{"compound": "NaCl-type terbium arsenide", "system": "+0.5% uniaxial strain along [110]", "method": "r2SCAN", "DOS within ~0.2 eV of EF [states/eV per atom]": 0.058, "spin polarization near EF [%]": 66.25, "largest on-site spin moment [Bohr magnetons]": 5.828, "energy relative to the unstrained structure [meV atom⁻¹]": 0.017, "uniaxial tensile stress (negative in compression) [GPa]": 0.201, "experiment": "unstrained TbAs (Fm-3m): ordered moment 7.7 μB (for Tb, at a low temperature, by neutron diffraction)"}
{"compound": "monoclinic Ge3Si", "space_group": "Cm", "system": "+1.5% biaxial strain in the (001) plane", "method": "PBEsol", "energy relative to the unstrained structure [meV atom⁻¹]": 4.554, "mean in-plane stress (negative in compression) [GPa]": 2.194}
{"compound": "NaTl-type CdLi", "space_group": "Fd-3m", "method": "PBE", "DOS within ~0.2 eV of EF [states/eV per atom]": 0.324, "Fermi velocity averaged over the Fermi surface [10⁵ m/s]": 10.51}
{"compound": "tetragonal NbTaK2O6", "space_group": "P4mm", "system": "+2% biaxial strain in the (001) plane", "method": "PBEsol", "calculated minimum direct energy gap [eV]": 2.108}
{"compound": "corundum-type indium(III) oxide", "space_group": "R-3c", "method": "CHGNet 0.3.0 (machine-learned potential)", "atomic volume [Å3/atom]": 13.3, "experiment": "volume 12.61 Å³/atom (diffraction)"}
{"compound": "AgLiO", "space_group": "P4/mmm", "system": "at 2.5 GPa", "method": "PW91", "atomic volume [Å3/atom]": 12.0}
{"compound": "orthorhombic Al4GaP5", "space_group": "Imm2", "system": "at 1 GPa", "method": "PBEsol", "static εr": 10.9}
{"compound": "cinnabar-type cadmium telluride", "space_group": "P3221", "method": "PBE+D4", "energy relative to the rock-salt phase [meV atom⁻¹]": -20.08}
{"compound": "rhombohedral Ta2CS", "space_group": "R-3m", "system": "-2.4% biaxial strain in the (10-10) plane", "method": "PET-OMAD-S (machine-learned potential)", "atomic volume [Å3/atom]": 13.1}
{"compound": "orthorhombic NbTaO5", "space_group": "Pmc21", "system": "+0.75% uniaxial strain along [010]", "method": "HSE06@PBE", "calculated minimum direct energy gap [eV]": 4.545}
{"compound": "rocksalt germanium selenide", "method": "r2SCAN+rVV10", "bulk modulus B [GPa]": 66, "experiment": "GeSe (Pnma): bulk modulus 37.9 GPa"}
{"compound": "Sc2In3AlN6", "space_group": "Pmm2", "method": "PET-MAD-S 1.6 (machine-learned potential)", "remark": "without LO-TO splitting", "highest phonon wavenumber at q = 0 (without LO–TO splitting) [cm-1]": 690}